First-principles data

Ti2Bi2O7 [P4_1, #76]; r2SCANh; atomic volume: 12.9 Å³/atom
Sr4Si4C3 [P21]; r²SCAN; atomic volume: 22.9 Å³/atom
Pt4TeSe4 [P-3m1, #164]; vdW-DF3-opt2; atomic volume: 20.2 Å³/atom
MgDyB4 [Cmmm, #65]; r²SCAN; atomic volume: 10.8 Å³/atom
KNa3Ta2W2O12 [R-3m]; r²SCAN; atomic volume: 12.1 Å³/atom
Zr2Ge [I4/mcm, #140]; PBEsol; atomic volume: 19.4 Å³/atom
CdGeTe2 [R3m, #160]; r2SCAN+rVV10; atomic volume: 33.0 Å³/atom
Hf3Ti2SnB8 [P-6m2]; r²SCAN; atomic volume: 10.9 Å³/atom
ScTlS2 [R-3m, #166]; r2SCAN+rVV10; atomic volume: 22.9 Å³/atom
RhTe2 [Pa-3]; optB88-vdW; atomic volume: 23.4 Å³/atom; vs experiment: volume = 22.27 Å³/atom (diffraction)
Cs4Ba3Bi(CO3)4SeF3 [Pmm2]; rev-vdW-DF2; atomic volume: 20.0 Å³/atom
Al2Sb3 [P3m1], no spin; r2SCAN+rVV10; atomic volume: 29.6 Å³/atom